Simulation summary

Within DFT-PBE, Sc4InB2N7 [Cm] is found to have a mean distance from B to its 6 nearest neighbours of 2.023 Å.
Within DFT-PBEsol, monoclinic VNbO5 [P2/m] is found to have an electron effective mass of 1.23 electron masses.
The (010) surface of LiCoF4 [P21/c] (7.2 Å film) was studied in DFT-PBE (remark: not the ground state), where its largest spin moment on one atom equals 2.803 μB.
Nb substituting for Ta (site 3 of 3) in Ta3WMo3 [R3m] (under -2.25% of biaxial strain in the (0001) plane, 1 in 12) was studied in DFT-PBEsol, where its lattice constant a equals 4.400 Å, its lattice constant c equals 19.94 Å, its mean distance from the doped site to its 14 nearest neighbours equals 2.927 Å and its change in volume per atom equals -0.015 %.
anatase-type SnO2 was studied in rigid-ion Morse (force field), where its volume equals 13.2 Å³ per atom. When SnO2 (P42/mnm) is measured, the volume is 11.92 Å³/atom (diffraction).
Within DFT (LDA), tellurium substituting for arsenic (next to 4 In) in trigonal In2GaAs2Sb [P3m1] (1 of 8 replaced) is found to have a density of states within about 0.4 eV of the Fermi level of 0.133 states/eV per atom.
Within DFT-r2SCAN, trigonal Ga3AlIn2N6 [P31m] is found to have a density of 6.090 g/cm³, a mean distance to the nearest neighbour of 1.949 Å, a lattice constant a of 5.699 Å, a lattice constant c of 5.330 Å, a mean distance from Al to its 4 nearest neighbours of 1.873 Å and a mean distance from In to its 4 nearest neighbours of 2.131 Å.
orthorhombic TiNbGeSi3 [C222] was studied in DFT-PBEsol, where its volume equals 14.5 Å³ per atom.
Within DFT-PBE, the (001) face of R-MnO2 (d_slab = 6.9 Å) (remark: not the ground state) is found to have an electron affinity of 6.08 eV. Experiment gives MnO2 (β, P42/mnm) an electron affinity of 5.29 eV (pyrolytic, high vacuum after heat treatment).
The (100) face of tetragonal SrCu2Sb2 [P4/nmm] (d_slab = 4.5 Å) was studied in DFT-r2SCAN, where its mean distance to the nearest neighbour equals 2.670 Å, its distance between the film's outermost nuclei equals 2.958 Å and its shortest distance between two atoms equals 2.548 Å.
Within DFT-HSE06, a neutral H vacancy (site 1 of 2) in LiH2N [C2] (32-atom cell) is found to have a calculated gap between filled and empty levels of 2.692 eV, a net spin moment of the cell of 1 μB and a largest spin moment on one atom of 0.592 μB.
A 2D form of Cr2O2BrCl was studied in MACE-MPA-0 (machine-learned potential), where its energy of mixing from CrOBr and CrOCl as such sheets equals 0.044 meV/atom.
Within SevenNet-l3i5 (machine-learned potential), cubic LiBeIrCu [F-43m] is found to have a bulk modulus of 193 GPa.
Within DFT-PBE, the (110) surface of Heusler Ni2MnSn [Fm-3m] (8.4 Å film) is found to have a work function of 4.16 eV.
A neutral Se vacancy in Al4SeS3 [P3m1] (32-atom cell, from the pure elements) was studied in PBE+D3(BJ), where its formation energy equals 2.87 eV.
The (010) face of monoclinic Ga5AlP6 [Cm] (d_slab = 17.3 Å) was studied in DFT-PBEsol, where its surface energy equals 0.88 J/m².